First-principles data

crystal & symmetry & measured & theory & result \\
\hline
AcUN3 & Pm-3m & - & r²SCAN & distance to the next valence band 0.00 eV \\
Rb3AcU2Te6 & C2/m & - & r2SCAN+rVV10 & mean Bader charge (Rb) 0.78 e; mean Bader charge (Ac) 1.91 e; mean Bader charge (U) 1.73 e; mean Bader charge (Te) -1.29 e \\
La3AuTe2 & C2/m & - & r2SCAN+rVV10 & mean Bader charge (La) 1.54 e; mean Bader charge (Au) -1.83 e; mean Bader charge (Te) -1.40 e \\
FeCoPt2 & P4/mmm & - & r²SCAN & sizes of spin moments (with spin-orbit coupling, Fe) 3.37 μB; sizes of spin moments (with spin-orbit coupling, Co) 2.12 μB; sizes of spin moments (with spin-orbit coupling, Pt) 0.38 μB; net spin moment (with spin-orbit coupling) 5.96 μB per formula unit \\
Ba2Pd4ZnSn3 & P-4m2 & - & r²SCAN & mean Bader charge (Ba) 1.29 e; mean Bader charge (Pd) -0.81 e; mean Bader charge (Zn) 0.20 e; mean Bader charge (Sn) 0.16 e \\
LuCuS2 & P3m1 & - & r²SCAN & bulk over shear modulus 2.12; longitudinal sound speed 4.60 km/s; transverse sound speed 2.47 km/s; mean sound speed 2.76 km/s; Debye temperature 306 K; minimum lattice thermal conductivity 0.74 W/(m K) \\
Li2CeCl6 & P-31c & - & r2SCAN with spin–orbit coupling & valence spin splitting 0.00 meV; valence spin splitting coefficient α 0.00 eV Å; conduction spin splitting 0.00 meV; conduction spin splitting coefficient α 0.00 eV Å \\
gadolinium zirconate (Gd2Zr2O7) & C2/m & - & r²SCAN & electron effective mass 0.60 m_e \\
NaCa2InF8 & Pmmm & - & HSE & calculated least direct gap 6.17 eV; calculated band gap with spin-orbit coupling 6.18 eV \\
Ca3CoRhO6 & C2/c & Ca3CoRhO6 (R-3c): saturation moment per atom = 0.3636 μB (in a saturating field, field-induced saturation magnetisation) & r2SCAN+U & magnetic moment 0.00 μB/atom \\
YSc2MgPt2 & P-3m1 & - & r²SCAN & calculated band gap 0.00 eV \\
SrZr4(AsO4)6 & R-3 & - & r2SCAN shifted to the HSE06 gap & onset of direct absorption at 1 per μm 6.43 eV; calculated onset above band gap 0.03 eV; onset of direct absorption at 10 per μm 6.87 eV; direct absorption at 589 nm 0.00 per μm; efficiency of an ideal solar cell 0.5 μm thick by direct absorption 0.0 % \\